Calculated properties

Mn3BaO6 in P21/c by r²SCAN -> net magnetic moment 0.00 μB per atom
MoVC in P3m1, Va_C^{0}, C-rich by r²SCAN -> formation energy 2.20 eV
rock-salt ZnO, Zn_i by a hydrogen-like model (on r2SCAN's band mass) (remark: a hydrogen-like estimate) -> defect's donor level, below the conduction-band bottom 0.01 eV, defect's deepest level, from the nearer band edge 0.02 eV
Lu2Sn2O7 in Fd-3m by r²SCAN -> depth of the self-trapped hole's level 1.25 eV, hole self-trapping energy 0.39 eV, depth of the level of a hole self-trapped on O 1.25 eV
BeO in Fm-3m by HSE -> computed band gap 10.39 eV [expt.: BeO (wurtzite, P63mc): band gap 10.6 eV]
ScYSrTe4(100) in Pnma, slab: large by the study of adsorption in HSE06+D4 (starting from r2SCAN's structures) -> adsorption energy of CO by HSE06+D4 -0.74 eV
In4As3P in Pmm2 by HSE -> mean linear thermal expansion at 300 K in the full quasi-harmonic approximation by HSE06 5.4 10⁻⁶/K, share of the positive part of the expansion at 300 K that modes with a negative Grüneisen parameter cancel, by HSE06 21 %
AlPb7Li8K8F48 in P312 by r²SCAN (remark: the magnetic order is undecided) -> largest atomic moment 0.16 μB, magnetisation 0.01 T, lead of parallel spins over the best other order 0.0 meV per magnetic atom
Zn7CuY16S32 in P-43m by r2SCANh -> volume 23.5 Å³ per atom
Bi7RuNi8Y8(110) in F-43m by r²SCAN -> surface energy 1.09 J/m²
Hf5N4 in I4/m by r²SCAN -> volume 12.8 Å³ per atom
Ge7TaTe16 in I-4 by r2SCAN+rVV10 -> net magnetic moment 0.00 μB per atom
BiSiTe3 in P-31m by r2SCAN+D4 -> bulk modulus 21 GPa
Na3Sr3GaAs4 in P63mc by r2SCAN+rVV10 -> formation energy -1.01 eV per atom
BeCd4Te5 in I-4, Va_Te^{0} by r2SCAN+rVV10 -> change of the net moment by a vacancy 0.00 μB
V2TiO4 in P-1, Va_V^{0}, V-rich by r2SCAN+U -> formation energy 1.52 eV
M-YTaO4 in C2/c, start: r²SCAN by GW (G0W0 from r2SCAN) -> computed band gap 6.35 eV [expt.: band gap 5.0 eV (transmittance)]
AlCsO2(111) in Fd-3m by HSE06, as a correction to r2SCAN+rVV10 (remark: from the mean of two faces 1.7 eV apart; about 0.7 eV less on a face of like energy) -> ionisation energy by HSE06 5.32 eV, electron affinity by HSE06 at the most stable face -0.90 eV
TlY3(30-31) in P63/mmc by r²SCAN -> surface energy 0.96 J/m²
PtCs2As2 in Cmcm by r²SCAN -> volume 34.5 Å³ per atom
RuSc15Ge32 in Cm by r²SCAN -> formation energy -0.52 eV per atom
CuYBaSe3 in Cmcm by r²SCAN -> formation energy -1.85 eV per atom
MnCeRb2O4 in P2/m by r2SCAN+U -> shear modulus 36 GPa, Young's modulus 94 GPa
Ca2Pt3O8 in R-3m by r2SCAN+rVV10 -> bulk modulus 137 GPa